Computed values

## BiFeO3 (Pm-3m)
MACE-MPA-0 (machine-learned potential) results
cell volume per atom: 12.3 A^3/atom
experiment: BiFeO3 (R3c): volume 12.48 Å³/atom (diffraction)

## RuHfPb2O6 (I4/m), +2.4% biaxial strain in the (110) plane
HSE03 results
largest local magnetic moment (spin contribution): 1.554 μB